Computed values

When Au3CaSi (space group I4mm, #107) is calculated with HISS (remark: doubtful: it relaxed to a cell whose proportions differ from the given one's by over 8%), the calculated band gap is 0.00 eV. We ran WC on ScCuIn (space group F-43m) and found that its ΔE_f is -0.30 eV per atom. We ran PBEsol on CsRb2MgBr5 (space group Immm) (+0.75% biaxial strain in the (100) plane) and found that its softest optical mode frequency at q = 0 (negative if unstable) is 34.47 cm⁻¹, its relative permittivity ε_r (electronic contribution, averaged over directions) is 2.871 and its n_∞ (orientational average) is 1.694. We ran rVV10 on ScTiY (space group I4mm, #107) (remark: doubtful: it includes the strain energy of another functional's geometry) and found that its ΔE_f is 0.17 eV per atom. When Al7AsInN5P2 (space group Pm, #6) (ε_[010] = +2%, uniaxial) is calculated with PET-OMAD-S (machine-learned potential), the softest optical mode frequency at q = 0 (negative if unstable) is 61.97 cm⁻¹. When CuGeY (space group P63mc, #186) (using the CuYSn cell parameters) is calculated with HSE06, the softest optical mode frequency at q = 0 (negative if unstable) is 76.34 cm⁻¹. When Pt2SSe5Ta (space group P3m1, #156) is calculated with rVV10, the mean atomic volume is 22.2 Å³ per atom. When zinc-blende beryllium sulphide (space group F-43m, #216) (at 4.5 GPa) is calculated with LDA, the mean atomic volume is 13.3 Å³ per atom. We ran r2SCAN on AlVO4 (space group Cmcm) and found that its direction-averaged lattice contribution to the thermal conductivity at room temperature is 22.77 W/m·K and its Tr(κ_L)/3 at room temperature with zero isotopic mass variance is 22.80 W/m·K. We ran PBEsol on Au2CdGeSe2Te2 (space group C2, #5) and found that its calculated minimum direct band gap is 0.345 eV. We ran PBEsol+D3(BJ) on CdSb2Sr2 (space group Cmc21, #36) and found that its ΔE_f is -0.86 eV per atom. We ran HSE06 on B6P2AsSb3 (space group P3m1) and found that its calculated band gap is 0.67 eV. We ran SevenNet-l3i5 (machine-learned potential) on copper(I) nitrate (CuNO3) (space group R-3c, #167) and found that its ΔE_f is -0.21 eV per atom. We ran TM on Cs2LaLuS4 (space group P-3m1, #164) and found that its calculated minimum direct band gap is 2.519 eV. We ran r2SCAN on CdPbSe2 (space group Pmc21, #26) and found that its softest optical mode frequency at q = 0 (negative if unstable) is 13.98 cm⁻¹. When K4Br2IClF4 (space group Amm2) is calculated with r2SCAN, the softest optical mode frequency at q = 0 (negative if unstable) is 28.24 cm⁻¹, the relative permittivity ε_r (electronic contribution, averaged over directions) is 2.641 and the n_∞ (orientational average) is 1.625. We ran BLYP on Ti2Ni3Al (space group P4/mmm) (on the lattice of Ti2Ru3Al) and found that its density of electronic states g(E) within roughly 0.2 eV on either side of the Fermi level is 1.110 states/eV per atom. When ordered Sn0.4Ge0.6S0.4Se0.6 (space group R3m, #160) (ε_[0001] = -1.5%, uniaxial) is calculated with HSE06, the calculated minimum direct band gap is 0.486 eV. When CuAu-ordered copper indium diselenide (+3% isotropic strain within the (001) plane) is calculated with PBEsol, the mean atomic volume is 24.6 Å³ per atom. Experiment gives unstrained CuInSe2 (I-42d) a volume of 24.29 Å³/atom (diffraction). We ran PBEsol on B4Ta2V (space group Immm, #71) (remark: without LO-TO splitting) and found that its highest-frequency Γ mode without LO–TO splitting is 935 cm⁻¹. We ran r2SCAN on zirconium germanate (ZrGeO4) (space group Cmmm, #65) (-0.8% isotropic strain within the (010) plane) and found that its total energy per atom referenced to zero strain is 3.384 meV atom⁻¹ and its average of the two in-plane principal stresses (tension taken as positive) is -5.695 GPa. When Nb3W5 (space group C2, #5) is calculated with PBEsol (remark: without LO-TO splitting), the highest-frequency Γ mode without LO–TO splitting is 267 cm⁻¹. We ran r2SCAN on diboron trisulfide (B2S3) (space group Cmc21, #36) (+1% strain along [100], no Poisson relaxation) and found that its ε_s is 7.9. When GeLuTe (space group P4/nmm, #129) is calculated with PET-MAD-S 1.6 (machine-learned potential) (remark: without LO-TO splitting), the highest-frequency Γ mode without LO–TO splitting is 146 cm⁻¹. We ran r2SCAN on monoclinic HfO2 (space group P21/c) (at 6 GPa) and found that its cell parameter a is 5.025 Å, its unit-cell parameter b is 5.157 Å, its unit-cell edge length c is 5.168 Å, its ρ is 10.57 g/cm3, its mean nearest-neighbour (NN) spacing is 2.052 Å and its shortest Hf–X distance (X in the first shell) is 2.022 Å. Measurements on HfO2 (P21/c) find a = 5.116, b = 5.172, c = 5.295 Å (on the paper's own axes). Measurements on HfO2 (monoclinic, baddeleyite type, P21/c) at ambient pressure find a density of 10.108 g/cm³ (298 K, X-ray density). When InNb5 (space group P4/mmm, #123) (+1.2% isotropic strain within the (001) plane) is calculated with PET-OMat-S (machine-learned potential), the total energy per atom referenced to zero strain is 3.540 meV atom⁻¹ and the average of the two in-plane principal stresses (tension taken as positive) is 2.455 GPa. When ordered Mg0.25Hg0.25Zn0.25Cd0.25Te (space group Cm, #8) (-3% isotropic strain within the (010) plane) is calculated with HSE06 (remark: without LO-TO splitting), the highest-frequency Γ mode without LO–TO splitting is 259 cm⁻¹. When CaO6Sb2Sn (space group R3, #146) is calculated with PBEsol, the softest optical mode frequency at q = 0 (negative if unstable) is 66.01 cm⁻¹, the relative permittivity ε_r (electronic contribution, averaged over directions) is 4.481, the n_∞ (orientational average) is 2.117 and the linear birefringence (e-ray index minus o-ray index) is -0.078. We ran PBEsol on Au2Zn (space group Cmc21, #36) and found that its room-temperature resistivity is 9.1 micro-ohm cm. When Mg3MoP4 (space group Pmn21, #31) is calculated with PBEsol, the mean atomic volume is 23.4 Å³ per atom. When GaNi4Sc (space group Cmmm, #65) is calculated with HSEsol, the calculated band gap is 0.00 eV. When ordered In0.5Ga0.5P0.25Sb0.75 (space group P3m1, #156) is calculated with PBEsol, the mean atomic volume is 29.3 Å³ per atom.